{"compound": "RuNi₃SiGe", "space_group": "P6̄m2", "method": "GGA-PBEsol", "electronic DOS in a window of about ±0.2 eV centered on the Fermi energy [states/eV per atom]": 0.627}
{"compound": "La3Cu2Zn4", "space_group": "C2/m", "system": "+3.6% shear strain between [100] and [010]", "method": "r²SCAN", "electronic DOS in a window of about ±0.2 eV centered on the Fermi energy [states/eV per atom]": 0.792, "strain-induced change in total energy [meV/atom]": 1.540, "shear component of the stress tensor [GPa]": 0.623}
{"compound": "MnCoZn2", "space_group": "P4/mmm", "method": "GGA-PBEsol", "electronic DOS in a window of about ±0.2 eV centered on the Fermi energy [states/eV per atom]": 0.754, "Fermi-surface average of vF [10⁵ m/s]": 3.243, "spin polarization near the Fermi level [%]": -50.72, "maximum site-projected spin moment [μ_B]": 3.045, "MCA energy (positive for easy-axis anisotropy) [meV/atom]": 0.002, "magnetocrystalline anisotropy constant K (K > 0 for an easy axis) [MJ/m³]": 0.023}
{"compound": "NiAs-type niobium(II) sulfide", "space_group": "P6₃/mmc", "method": "DFT-LDA", "electronic DOS in a window of about ±0.2 eV centered on the Fermi energy [states/eV per atom]": 0.648, "Fermi-surface average of vF [10⁵ m/s]": 5.449}
{"compound": "Mn₂Ge", "space_group": "P6₃/mmc", "system": "-3% axial strain along [0001] at fixed cross-section", "method": "mBEEF", "electronic DOS in a window of about ±0.2 eV centered on the Fermi energy [states/eV per atom]": 0.492, "spin polarization near the Fermi level [%]": -12.72, "maximum site-projected spin moment [μ_B]": 3.321}
{"compound": "Cu2Sb-type manganese aluminum germanide", "space_group": "P4/nmm", "method": "TASK", "electronic DOS in a window of about ±0.2 eV centered on the Fermi energy [states/eV per atom]": 0.421, "spin polarization near the Fermi level [%]": -28.87, "maximum site-projected spin moment [μ_B]": 3.164, "measured": "ordered moment = 1.4 μB (powder, for Mn, neutron diffraction)"}
{"compound": "alpha-molybdenum diboride", "system": "under biaxial strain of -3% in the (112̄0) plane", "method": "WC", "electronic DOS in a window of about ±0.2 eV centered on the Fermi energy [states/eV per atom]": 0.461, "Fermi-surface average of vF [10⁵ m/s]": 6.795, "strain-induced change in total energy [meV/atom]": 33.02, "⟨σ∥⟩ (tension positive) [GPa]": -20.69}
{"compound": "vanadium(IV) telluride", "space_group": "P3̄m1", "method": "v2-sregTM", "electronic DOS in a window of about ±0.2 eV centered on the Fermi energy [states/eV per atom]": 0.755, "Fermi-surface average of vF [10⁵ m/s]": 2.146, "spin polarization near the Fermi level [%]": 75.99, "maximum site-projected spin moment [μ_B]": 1.367}